When La5CdSi2 (I4/mcm) is calculated with r²SCAN, the silicon 3p occupation number per atom is 2.8 and the centre of gravity of the occupied Si 3p states with respect to the Fermi energy is -2.05 eV. When La₂IrTe (R3̄m, #166) is calculated with r2SCAN+rVV10, the reflectivity (450 nm) is 45 %, the reflectivity (550 nm) is 37 %, the reflectivity (633 nm) is 38 % and the reflectivity (650 nm) is 36 %. When NaCl-type ErS is calculated with r²SCAN, the mean atomic volume is 20 Å³ per atom. Experimentally, ErS (Fm-3m) has a volume of 20.15 Å³/atom (diffraction). When PbNiF₆ (R3̄, #148) is calculated with HSE, the highest Ni on-site moment magnitude within atom-centered spheres is 1.76 μ_B. When V₄MnGa (P4/mmm, #123) is calculated with r²SCAN, the net spin moment is 0.0 Bohr magnetons per atom. When Pd4AgAl (P4/mmm) is calculated with r²SCAN, the first-neighbor distance r(Pd–Al) is 2.56 Å, the NN Pd–Pd separation is 2.81 Å and the first-neighbor distance r(Pd–Ag) is 2.82 Å. We ran r²SCAN on BaFeSi₃ (I4mm, #107) and found that its average Bader volume of Ba is 23.1 Å^3, its average Bader volume of Fe is 15.2 Å^3 and its average Bader volume of Si is 19.2 Å^3. We ran r2SCAN shifted to the HSE06 gap on Tl₂CaP₄O₁₂ (I4̄, #82) and found that its optical absorption edge at 1 μm⁻¹ (direct transitions only) is 5.87 eV, its calculated blueshift of the absorption onset from the bandgap is 0.32 eV, its optical absorption edge at 10 μm⁻¹ (direct transitions only) is 5.88 eV, its optical absorption coefficient for vertical transitions at a wavelength of 589 nm is 0.00 per μm and its ideal solar cell efficiency for a 0.5 μm thick absorber with direct absorption only is 0.0 %. When K2CaCeO4 (P2/m) is calculated with r²SCAN, the hole mass along an axis tilted 14° from [101̄] is 1.3 m_0, the m*h,b is 5.1 m_0 and the hole mass along an axis tilted 10° from [101] is 8.2 m_0. We ran r²SCAN on ScZnGa2 (P4/mmm) and found that its scandium 3d occupation number per atom is 2.2, its centre of gravity of the occupied Sc 3d states with respect to the Fermi energy is -1.97 eV, its zinc 3d occupation number per atom is 9.9, its centre of gravity of the occupied Zn 3d states with respect to the Fermi energy is -7.57 eV, its gallium 4s occupation number per atom is 1.2 and its centre of gravity of the occupied Ga 4s states with respect to the Fermi energy is -6.47 eV. We ran r²SCAN on SnAs₂O₄ (P2₁/c, #14) and found that its calculated band gap Eg is 2.9 eV. When SrSb₂B₄O₁₂ (C2/c, #15) is calculated with r²SCAN, the elastic stiffness constant C46 is 33.3 GPa. When Co₂Te₃ (R3̄c, #167) is calculated with r²SCAN, the first-neighbor distance r(Co–Te) is 2.60 Å. We ran r²SCAN on Pt₄Cu₄Au₅ (I4/m, #87) and found that its mean atomic volume is 15 Å³ per atom. When CrTiV₂O₁₀ (P4̄m2, #115) is calculated with r2SCAN+rVV10, the splitting of the top two valence bands is 0.00 eV. When K2BiPuSe4 (P2/m) is calculated with r2SCAN+rVV10, the plutonium 5f occupation number per atom is 5.3, the occupied Pu 5f band center relative to the valence band maximum is -0.60 eV, the selenium 4p occupation number per atom is 4.8 and the occupied Se 4p band center relative to the valence band maximum is -2.36 eV.